Simulation summary

| Crystal | Symmetry | System | Method | Remark | Result | measured |
|---|---|---|---|---|---|---|
| CdHgC4N4S4 | P1 | neutral N vacancy, 28-atom cell | Hartree-Fock | - | total magnetization of the cell 1 Bohr magnetons; maximum local spin moment 0.537 Bohr magnetons | - |
| Ba2PdCu3Sb4 | P-4m2 | neutral Sb vacancy (site 1 of 3), 30-atom cell, from the pure elements | HSE06 hybrid DFT | doubtful: it includes the strain energy of another functional's geometry | formation enthalpy 0.8 eV | - |
| wurtzite-stannite HgCu$_2$SiS$_4$ | - | Sn$_{Hg}$, 1 of 4 replaced | HSE06 hybrid DFT | - | unit-cell edge length a 7.846 Å; b-axis lattice constant 6.441 Å; c lattice constant 6.272 Å; average nearest-neighbor distance at the 4-coordinate dopant site 2.756 Å; volumetric strain based on volume per atom 1.347 % | - |
| YZr4N4 | I4/m | - | DFT (PBEsol) | - | average volume per atom 14 Å³/atom | - |
| Cu2ZnSnS4 | I-4 | Se substituting for Sn, 1 in 5 | SOGGA | - | calculated maximum bandgap in the neighbourhood of the Fermi energy 0.501 eV; calculated highest occupied to lowest unoccupied eigenvalue gap 0.501 eV | - |
| Ni6In2C | Fm-3m | (111) surface, 13.0 Å film | r2SCAN meta-GGA | - | mean nearest-neighbour distance 2.057 Å; slab thickness d between the centres of the outermost atoms 11.54 Å; minimum atomic pair distance r$_{min}$ 1.851 Å | - |
| UPt | R-3m | - | r2SCAN meta-GGA | - | average DOS within approximately ±0.2 eV of the Fermi level 1.387 states/eV per atom; average electron speed at the Fermi level 3.376 10⁵ m/s; DOS spin polarization near E$_F$ 16.97 %; maximum local spin moment 1.618 Bohr magnetons | - |
| In$_4$Ag$_3$CuTe$_8$ | R3m, No. 160 | - | r2SCAN meta-GGA | - | mass density 5.847 g cm⁻³; mean nearest-neighbour distance 2.719 Å; unit-cell edge length a 9.125 Å; c lattice constant 22.06 Å; average nearest-neighbor distance around Cu (CN = 4) 2.605 Å; average nearest-neighbor distance around Ag (CN = 4) 2.776 Å | - |
| ordered InP$_{0.6}$As$_{0.4}$ | C2/m, No. 12 | Se$_{P}$ (site 2 of 2), 1 of 9 replaced | r2SCAN meta-GGA | - | substitution energy -1.4 eV | - |
| AgTeO$_3$ | P2$_1$/m, No. 11 | Cd$_{Ag}$ (6-fold site), 1 of 8 replaced | HSE06 hybrid DFT | - | calculated maximum bandgap in the neighbourhood of the Fermi energy 2.114 eV; calculated highest occupied to lowest unoccupied eigenvalue gap 0.000 eV | - |
| In$_3$Rh$_2$La$_3$ | P-1, No. 2 | V$_{La}$[0] (14-fold site), 32-atom supercell | mBEEF | - | average DOS within approximately ±0.4 eV of the Fermi level 0.560 states/eV per atom | - |
| SnPtLu | P31m, No. 157 | V$_{Lu}$[0], 27-site supercell, all Δμ = 0 relative to the elemental phases | DFT (PBEsol) | - | formation enthalpy 3.5 eV | - |
| ordered In$_{0.5}$Al$_{0.5}$P$_{0.5}$Sb$_{0.5}$ | Cm, No. 8 | - | DFT (PBEsol) | - | CBM effective mass 0.13 m_0 | - |
| PtLu$_2$ | Pnma, No. 62 | (010)-oriented surface, thickness t = 6.9 Å | HSE06 hybrid DFT | - | WF 3.3 eV | - |
| ordered BaSe$_{0.5}$Te$_{0.5}$ | Pmmn, No. 59 | - | SCAN | doubtful: it includes the strain energy of another functional's geometry | ΔH$_f$ -2.2 eV/atom | - |
| chalcopyrite silver indium telluride | - | Se$_{Te}$, 1 of 16 replaced | M06-SX | - | calculated maximum bandgap in the neighbourhood of the Fermi energy 1.106 eV; calculated highest occupied to lowest unoccupied eigenvalue gap 1.106 eV | undoped AgInTe2 (I-42d): band gap = 0.95 eV (photoconductivity) |
| AuRh$_2$Zr$_2$ | P4/mbm, No. 127 | (100)-oriented surface, thickness t = 7.3 Å | HISS | doubtful: it includes the strain energy of another functional's geometry | E$_{surf}$ 2.0 J/m^2 | - |
| SrSnO3 | R-3c | Ag substituting for Sr, 25% Ag | TASK | - | total magnetization of the cell 1 Bohr magnetons | - |
| ordered Hf$_{1.5}$Zr$_{0.5}$Co$_2$Zn | C2, No. 5 | - | r2SCAN meta-GGA | - | mass density 10.81 g cm⁻³; mean nearest-neighbour distance 2.447 Å; unit-cell edge length a 6.556 Å; b-axis lattice constant 7.330 Å; c lattice constant 6.554 Å; conventional unit-cell parameter β 104.3 deg | - |
| CuRh$_2$Mo | I4/mmm, No. 139 | Cu$_{Rh}$[0], 32-site supercell, all Δμ = 0 relative to the elemental phases | BEEF-vdW | doubtful: it includes the strain energy of another functional's geometry | formation enthalpy 0.6 eV | - |
| rhombohedral lanthanum gallate | - | Sr$_{La}$, 1 of 8 replaced | PET-OMat-S+D3(BJ) (machine-learned potential) | - | substitution energy 2.6 eV | - |
| Rh$_2$Sc$_7$Se$_2$ | Imm2, No. 44 | (010)-oriented surface, thickness t = 21.0 Å | DFT (PBEsol) | - | WF 3.9 eV | - |
| InPd$_2$Sb | P-6m2, No. 187 | Mg$_{In}$, 1 of 8 replaced | r2SCAN+SOC | doubtful: it includes the strain energy of another functional's geometry | substitution energy 0.0 eV | - |
| Ag3HfF7 | Cm | - | r2SCAN meta-GGA | - | ΔH$_f$ -2.5 eV/atom | - |
| YAuSi | P-62m | - | DFT (PBEsol) | - | elastic stiffness coefficient c$_{33}$ 186.7 GPa; elastic stiffness coefficient c$_{44}$ 72.76 GPa; Voigt-Reuss-Hill Poisson ratio ν$_{VRH}$ 0.283; polycrystalline longitudinal sound velocity 4.599 km s⁻¹; transverse acoustic velocity v$_T$ in polycrystalline form 2.531 km s⁻¹; Debye temperature (elastic) 314.8 K | - |
| Zn$_2$Fr$_2$Te$_3$ | C2/m, No. 12 | (010)-oriented surface, thickness t = 11.2 Å | r2SCAN+D3(BJ) | doubtful: the cell's symmetry or starting geometry may have kept it from a lower structure | conduction band minimum below the vacuum level 2.2 eV | - |
| ZnZr$_2$Si | C2, No. 5 | Nb$_{Zr}$ (next to 3 Si and 4 Zn), 1 of 14 replaced | r2SCAN+rVV10 | - | average DOS within approximately ±0.4 eV of the Fermi level 0.577 states/eV per atom | - |
| PbCd3Se2Te2 | Amm2 | - | DFT (PBEsol) | - | B$_0$ 39 GPa | - |
| TiSnSe2Te2 | P2/m | - | rVV10 | without LO-TO splitting | highest-frequency Γ mode without LO–TO splitting 242 cm⁻¹ | - |
| AlSb (aluminum antimonide) | P4$_2$/mnm, No. 136 | (100)-oriented surface, thickness t = 11.2 Å | r2SCAN+D3(BJ) | - | calculated min. direct gap 0.559 eV | AlSb (F-43m): smallest direct gap = 2.22 eV (single crystal, 300 K, p-type, electroreflectance) |
| Cu$_3$ScY$_2$ | P4/mmm, No. 123 | - | SOGGA | - | average DOS within approximately ±0.2 eV of the Fermi level 0.625 states/eV per atom | - |
| Nb$_2$Cr$_2$C$_3$Si | P3m1, No. 156 | Sn$_{Si}$ (12-fold site), Sn doping level: 16.7% | r2SCAN meta-GGA | - | average DOS within approximately ±0.4 eV of the Fermi level 0.436 states/eV per atom; DOS spin polarization near E$_F$ 24.45 %; total magnetization of the cell 25.84 Bohr magnetons; maximum local spin moment 2.193 Bohr magnetons | - |